Simulation summary

compound & space group & system & functional & remark & result & experimental value \\
\hline
tetragonal Zn5SSe2Te2 & I-4m2 & - & r²SCAN+D4 & - & directionally averaged hole effective mass (harmonic mean) 0.301 mₑ & - \\
C15 Ni2Yb & - & neutral V_Yb, 24-atom supercell, Ni-rich conditions & SCAN+rVV10 & - & defect formation energy 1.01 eV & - \\
tetragonal Rh2Ir3 & I4/mmm & neutral V_Ir (next to 4 Ir and 8 Rh), 25-atom simulation cell & r2SCAN & - & mean outward relaxation of the nearest neighbours around the defect -0.017 Å; maximum host-atom displacement 0.029 Å & - \\
tetragonal NbRuO4 & P-421m & - & HSE06 & - & near-Fermi-level density of states (DOS, window half-width ≈ 0.4 eV) 0.255 states/eV per atom & - \\
triclinic MoW3V3 & P-1 & (010) surface plane, slab thickness = 12.6 Å & r2SCAN & - & near-Fermi-level density of states (DOS, window half-width ≈ 0.2 eV) 0.811 states/eV per atom & - \\
tetragonal Ga4CuCo5 & P4/mmm & (110) surface plane, slab thickness = 4.0 Å & PBEsol & - & E_surf 1.79 J m-2 & - \\
cubic FeYF6 & Fm-3m & (110) surface plane, slab thickness = 8.7 Å & PBEsol+DMFT & - & calculated E_gap 5.18 eV & - \\
rhombohedral Cu3Ni3S8 & R-3m & neutral Cu_Ni, 28-atom simulation cell & r2SCAN & - & mean outward relaxation of the nearest neighbours around the defect 0.069 Å; maximum host-atom displacement 0.108 Å & - \\
cubic GaCo2Fe & Fm-3m & Ir_Ga, 1 of 8 replaced & r2SCAN & - & ΔE_sub 0.61 eV & - \\
CoAsS & Pca21 & (010) surface, 11.0 Å film & r2SCAN & - & E_surf 1.40 J m-2 & - \\
GaAlCl4 & P21/c & - & GW (G0W0@r²SCAN) & - & calculated maximum gap around the Fermi energy 6.418 eV; calculated occupied-unoccupied gap 6.418 eV & - \\
cubic Laves phase Ni2Ce & - & - & PBEsol & - & near-Fermi-level density of states (DOS, window half-width ≈ 0.4 eV) 2.140 states/eV per atom & - \\
monoclinic AgKCl3 & C2/c & neutral Ag_i, 30-atom simulation cell & TM & doubtful & total spin magnetic moment of the cell 0.196 μ_B; largest on-site spin moment 0.131 μ_B & - \\
hexagonal NiCoLa & P-6m2 & neutral N_i, 24-atom simulation cell & LDA & doubtful: the average over energy may be far from the value at the Fermi level itself, and can even change the other way & near-Fermi-level density of states (DOS, window half-width ≈ 0.4 eV) 1.118 states/eV per atom & - \\
monoclinic Au2Pt7Sr3 & C2/m & - & PBEsol & - & near-Fermi-level density of states (DOS, window half-width ≈ 0.4 eV) 0.525 states/eV per atom & - \\
tetragonal InPt3 & I4/mmm & (100) surface plane, slab thickness = 6.1 Å & r2SCAN & - & near-Fermi-level density of states (DOS, window half-width ≈ 0.2 eV) 0.820 states/eV per atom & - \\
scheelite-type CaMoO4 & I41/a & - & MS0 & - & calculated maximum gap around the Fermi energy 3.755 eV; calculated occupied-unoccupied gap 3.755 eV & band gap = 4.5 eV (tetragonal scheelite, single crystal, optical absorption) \\
cubic SnNiBa & P213 & - & PET-OMat-S (machine-learned potential) & - & min. optical phonon freq. at Γ (imag. as negative) 40.72 1/cm & - \\
orthorhombic Pd2B & Pnnm & (110) surface plane, slab thickness = 3.5 Å & r²SCAN+SOC & doubtful: it includes the strain energy of another functional's geometry & E_surf 1.45 J m-2 & - \\
cubic MnKRbF6 & F-43m & (110) surface plane, slab thickness = 8.8 Å & PBEsol & - & ionisation energy 7.06 eV & - \\
tetragonal Ga10PdSr2 & I4/mmm & (101) surface plane, slab thickness = 8.6 Å & HSE06 & - & near-Fermi-level density of states (DOS, window half-width ≈ 0.2 eV) 0.347 states/eV per atom & - \\
orthorhombic ZnSr2PAs & Cmc21 & (100) surface plane, slab thickness = 6.3 Å & GAM & doubtful: the gap is so narrow that the bands may be crossed or inverted & calculated E_g (direct) 0.125 eV & - \\
monoclinic SnZrO4 & C2/c & (001) surface plane, slab thickness = 7.6 Å & PBEsol & - & ionisation energy 6.50 eV & - \\
Ce2Pd2In & P4/mbm & - & PBEsol & - & length of lattice vector a 7.680 Å; lattice parameter c 3.765 Å; ρ_calc 9.091 g/cc; mean NN distance 2.865 Å; separation of the closest pair of atoms 2.816 Å & - \\
cubic GaAuZr & F-43m & - & PET-OMat-S (machine-learned potential) & - & Hill shear modulus 47.97 GPa; Young's modulus (Voigt–Reuss–Hill average) 127.0 GPa; elastic tensor component C11 167.3 GPa; elastic tensor component C12 96.71 GPa; elastic tensor component C44 58.89 GPa; Poisson's ratio (Hill) 0.324 & - \\
monoclinic Al2Ni & C2/m & (100) surface plane, slab thickness = 6.4 Å & PBEsol & - & work function Φ 4.54 eV & - \\
tetragonal B3As2Sb & I-4m2 & S_As, 1 of 10 replaced & r2SCAN & doubtful & ΔE_sub 1.74 eV & - \\
cubic Bi2SnHg & Fm-3m & Al_Sn, 1 of 8 replaced & LDA & - & near-Fermi-level density of states (DOS, window half-width ≈ 0.4 eV) 0.588 states/eV per atom & - \\
tetragonal InAgMg2Se4 & I-42m & - & r2SCAN & - & length of lattice vector a 6.076 Å; lattice parameter c 11.77 Å & - \\
MnPdNi4 & F-43m & neutral Pd vacancy, 24-atom cell & PBEsol & - & mean outward relaxation of the nearest neighbours around the defect -0.009 Å; maximum host-atom displacement 0.025 Å & - \\
rhombohedral Co7RuTa3Ti & R3m & - & r2SCAN & - & near-Fermi-level density of states (DOS, window half-width ≈ 0.4 eV) 1.016 states/eV per atom; spin polarization near the Fermi level -6.22 %; largest on-site spin moment 1.584 μ_B & - \\
rhombohedral Ga3Co4Mg & R-3m & (11-20) surface plane, slab thickness = 4.0 Å & HISS & - & near-Fermi-level density of states (DOS, window half-width ≈ 0.2 eV) 0.231 states/eV per atom; spin polarization near the Fermi level 14.19 %; largest on-site spin moment 1.991 μ_B & - \\